Simulation summary

Task: estimate the PBE+D3(BJ) result for Cl substituting for S (site 4 of 7) in W4S7Se [Cm] (1 in 14).
Answer: lattice parameter a 25.12 Å, length of lattice vector b 3.166 Å, lattice parameter c 5.479 Å, average distance from the dopant site to its 3 nearest neighbors 2.524 Å and volumetric strain based on volume per atom -0.040 %

Q: What does DFT-PBEsol give for Ti$_{\mathrm{In}}$ (site 2 of 2) in In$_2$GaAlN$_4$ [#82] (1 in every 8 substituted)?
A: The lattice parameter a is 4.720 Å, the lattice parameter c is 9.250 Å, the average distance from the dopant site to its 4 nearest neighbors is 1.968 Å and the volumetric strain based on volume per atom is -0.820 %.

Q: What does PBE+D3(BJ) give for CrBr$_2$ [#12] (remark: not the ground state)?
A: The lattice parameter a is 7.058 Å, the length of lattice vector b is 3.621 Å, the lattice parameter c is 6.157 Å, the ρ is 4.486 g cm⁻³, the avg. NN distance r$_{NN}$ is 2.527 Å and the angle between the a and c axes of the conventional cell is 94.83 °.
In the lab, it shows a = 7.129, b = 3.642, c = 6.258 Å (monoclinic ribbon-chain layered, distorted CdI2-type, single crystal, 300 K, single-crystal XRD, on the paper's own axes) and a density of 4.236 g/cm³ (monoclinic, 298 K).

Q: What does DFT-PBE give for AgCoGaO3 [Pmn21]?
A: The lattice parameter a is 4.003 Å, the length of lattice vector b is 3.382 Å, the lattice parameter c is 10.65 Å, the ρ is 6.554 g cm⁻³, the avg. NN distance r$_{NN}$ is 2.017 Å and the separation of the closest pair of atoms is 1.883 Å.

Q: What does DFT-PBEsol give for ordered Sr$_{0.5}$Ca$_{0.5}$F$_2$ [#166]?
A: The lattice parameter a is 3.960 Å, the lattice parameter c is 19.31 Å, the ρ is 3.869 g cm⁻³, the avg. NN distance r$_{NN}$ is 2.374 Å and the mean interatomic distance between strontium and its 8 nearest neighbouring atoms is 2.462 Å.

Q: What does DFT-PBEsol give for SrCaTi$_2$O$_6$ [#121]?
A: The lattice parameter a is 5.405 Å and the lattice parameter c is 7.805 Å.

Q: What does DFT-PBEsol give for β-Y2Si2O7 [C2/m]?
A: The lattice parameter a is 6.858 Å, the length of lattice vector b is 8.966 Å and the lattice parameter c is 4.737 Å.
As measured, it has a = 6.873, b = 8.97, c = 4.718 Å (298 K, on the paper's own axes).

Q: What does rev-vdW-DF2 give for As$_{\mathrm{Se}}$ in WMoSeTe$_3$ [#156] (1 in every 4 substituted)?
A: The lattice parameter a is 3.488 Å, the lattice parameter c is 13.60 Å, the average distance from the dopant site to its 3 nearest neighbors is 2.552 Å and the volumetric strain based on volume per atom is -0.879 %.